First-principles data

- BiTaS2 in P63/mmc: rev-vdW-DF2 magnetic moment per atom 0.00 Bohr magnetons per atom
- Ca₂FeOsO₆ (calcium iron osmium oxide) in Cmc2₁: r²SCAN+U E_form -2.30 eV per atom
- 3R-NbS2 in R3m: r²SCAN, from the Fermi surface mean free-carrier plasma frequency ω_pl 2.87 eV
- Na₅Cu₃Ti₄O₁₂ (sodium copper titanium oxide) in C2/m: r²SCANh computed E_gap 2.38 eV
- Ca-Zn compound Ca₂Zn₁₇ in R3̄m: DFT (r2SCAN) mass density 6.60 g/cm^3, energy above the lowest-energy combination of other phases 14 meV/atom, E_coh per atom 1.73 eV per atom, D(E_F) 0.30 per eV per atom
- KSi2As3 in C2/c: DFT (r2SCAN) E_form -0.35 eV per atom
- YSc₆Se₈ (yttrium scandium selenide) in Fm3̄m: DFT-PBEsol computed E_gap 0.00 eV
- Sb₂Se₂S in Pnma: hybrid DFT (HSE06) computed smallest direct gap 1.71 eV [measured: Sb2Se2S (alloy, Pnma): band gap = 1.25 eV (nanostructure, optical absorption)]
- NaCaAt₃ in R3c: DFT (r2SCAN) E_form -1.43 eV per atom
- Hf₄O₅N₂ in I4cm, temperature: 300: DFT (r2SCAN) lattice thermal conductivity along the most conductive direction at room temperature (BTE, r2SCAN) 6.97 W/(m·K), isotropic average of the lattice thermal conductivity tensor at room temperature without isotopic disorder (phonon Boltzmann equation, r2SCAN meta-GGA) 6.82 W/(m·K), fractional four-phonon contribution to the inverse lifetime of heat-carrying phonons at room temperature from Boltzmann transport theory at the r2SCAN level 4.8 %, phonon mean free path at 50% cumulative lattice thermal conductivity at room temperature (BTE, r2SCAN) 108.9 nm, r2SCAN-BTE κ_l ∥ a at room temperature 6.72 W/(m·K), lattice thermal conductivity along the b axis at room temperature (BTE, r2SCAN) 6.72 W/(m·K)
- OsS₂ (osmium sulfide) in Pnnm: DFT (r2SCAN) E_form -0.47 eV per atom [measured: OsS2 (Pa-3): formation enthalpy = -34.9 kcal/mol (298 K)]
- LiCuO₂ (lithium copper oxide) in I4₁/amd: r²SCAN+U, at 300 K with vibrations V(300 K) from r2SCAN+U including phonons 8.53 A^3/atom
- Sc₂Mo₂C₃ (scandium molybdenum carbide) in C2/m: DFT (r2SCAN) rigidity modulus 118 GPa, modulus of elasticity in tension 286 GPa
- Zr₂P₄O₁₃S in C2: r²SCAN+rVV10 bulk modulus 74 GPa
- RbNaCaI₃Br in Pnma: DFT (r2SCAN) atomic volume 39.0 A^3/atom
- Bi₂O₂(C₂O₄) in I4̄2m: hybrid DFT (HSE06) computed E_gap 3.68 eV
- TiNb₃Te₃I₅(312̄) in Cm: r²SCAN+rVV10 (remark: may be polar) surface energy 0.42 J m-2
- BaPrCuS₃ (barium praseodymium copper sulfide) in Cmcm: r²SCAN+rVV10, harmonic lowest Γ-point optical phonon frequency (r2SCAN, negative if imaginary) 56 cm^-1, max. phonon frequency at q = 0 (r2SCAN, without NAC) 324 cm^-1, lowest phonon frequency at cell-doubling wave vectors from r2SCAN (negative values denote imaginary modes) -23 cm^-1, largest imaginary phonon frequency (r2SCAN, given as negative, 0 if none) -23 cm^-1, maximum phonon energy ħω_max (r²SCAN) 325 cm^-1
- WOsAl in I4mm: DFT (r2SCAN) atomic volume 14.4 A^3/atom
- PtGeO4 in I41md: DFT (r2SCAN) computed E_gap 1.33 eV
- YSc2Ti3B12 in P6mm: DFT (r2SCAN) atomic volume 9.5 A^3/atom
- Ho₃AsSeS in Imm2: r²SCAN+rVV10 rigidity modulus 56 GPa, modulus of elasticity in tension 141 GPa
- TaW3O12(NO2) in C2: r²SCAN+U magnetic moment per atom 0.00 Bohr magnetons per atom
- RbAgH₃ (rubidium silver hydride) in I4/mmm: r²SCAN+rVV10 E_form -0.03 eV per atom
- Tm11S14 in P-1: DFT (r2SCAN) bulk modulus 77 GPa
- LaYAl₂O₆ (lanthanum yttrium aluminum oxide) in Pmn2₁: MPB, on r²SCAN with the gap of HSE06 short-wavelength limit of anomalous group-velocity dispersion in a waveguide 511 nm
- K2ZnV2O7 in P-421m: r²SCAN+U E_form -2.33 eV per atom
- Y2PaRu2 in C2/c: r²SCAN with the coupling to phonons linear specific heat coefficient at the r2SCAN level 32.23 mJ/(mol K²)
- NiTi₂O₅ (nickel titanium oxide) in Cmcm: DFT (r2SCAN) magnetic moment per atom 0.00 Bohr magnetons per atom
- Sr2AuScO4 in I4/mcm: DFT (r2SCAN) computed smallest direct gap 2.17 eV
- Sr₂Ga₂O₅ (strontium gallium oxide) in Pbca: hybrid DFT (HSE06) computed smallest direct gap 4.82 eV
- Ge₄SiO₄Te₂Se₄ in I4̄: DFT (r2SCAN) mass density 3.58 g/cm^3, energy above the lowest-energy combination of other phases 62 meV/atom, E_coh per atom 4.12 eV per atom